First-principles data

[AM05] orthorhombic ordered Cd0.375Zn0.625 in Pmm2: density of states within about 0.2 eV of the Fermi level = 0.257 states/eV per atom
[PET-MAD-S 1.6+D3(BJ) (machine-learned potential)] monoclinic In4N3Cl3 in Cm, ε_biax = +1% in the (001) plane: volume = 20.6 Å³ per atom
[GW (G0W0 from PBEsol)] Sb2S3 in R-3m: calculated band gap = 0.39 eV [observed: Sb2S3 (orthorhombic): band gap 1.7 eV (0 K, approximate)]
[PET-OMat-S (machine-learned potential)] tetragonal ordered W0.25Mo0.75 in P4/mmm: bulk modulus = 259 GPa
[r2SCAN+D3(BJ)-ATM] trigonal ZrSiC2 in P3m1, ε_biax = -1.6% in the (0001) plane: hole mass (harmonic mean over directions) = 0.845 m_e
[WC] orthorhombic Fe3NiB2 in Fmm2: net moment = 0.85 μB per atom
[RPBE] rhombohedral barium titanate, -1.5% [0001] uniaxial strain: volume = 13.8 Å³ per atom [observed: unstrained BaTiO3 (R3m): volume 12.83 Å³/atom (diffraction)]
[GFN1-xTB (tight binding)] Al2PAs in R3m, -2.4% biaxial strain in the (0001) plane: volume = 20.7 Å³ per atom
[DFT (LDA)] α-tin monoxide, +1.6% biaxial (001) strain at constant perpendicular cell length: energy relative to the unstrained cell = 5.132 meV/atom, mean in-plane stress, positive in tension = 3.038 GPa
[DFT-r2SCAN] cubic perovskite barium germanate in Pm-3m, P = 8 GPa: lattice constant a = 3.865 Å, density = 7.422 g/cm³, mean distance to the nearest neighbour = 2.092 Å, shortest distance from Ge to its first shell of neighbours = 1.932 Å, longest distance from Ge to its first shell of neighbours = 1.932 Å, change in volume = -4.228 % [observed: BaGeO3 (hexagonal) at ambient pressure: density 4.73 g/cm³]
[DFT-PBEsol] RuCu3 in P4/mmm: density = 10.09 g/cm³, mean distance to the nearest neighbour = 2.533 Å, lattice constant a = 2.533 Å, lattice constant c = 7.483 Å, mean distance from the Ru site to its 12 nearest neighbours = 2.606 Å
[DFT-PBE] Sc2AlGaO6 in R3, +3.6% biaxial strain in the (0001) plane, other dimensions held: mean distance to the nearest neighbour = 1.998 Å, shortest distance from O to its first shell of neighbours = 1.936 Å
[GFN1-xTB (tight binding)] trigonal In3Ga2AlN6 in P3m1: volume = 14.9 Å³ per atom
[vdW-DF-C09] rhombohedral ordered W0.5Mo0.5S2 in R3m, +3% [11-20] uniaxial strain: hole mass (harmonic mean over directions) = 0.584 m_e
[PBE+D3(BJ)] tetradymite-type Sb2SeTe2: density = 6.466 g/cm³, mean distance to the nearest neighbour = 2.986 Å, lattice constant a = 4.187 Å, lattice constant c = 29.31 Å, shortest distance from Sb to another atom = 2.984 Å [observed: a = 4.178, c = 29.896 Å (rhombohedral tetradymite, 300 K, hexagonal setting, powder XRD)]
[DFT (LDA)] PtSSe in C2/m, -0.8% biaxial strain in the (001) plane: volume = 18.0 Å³ per atom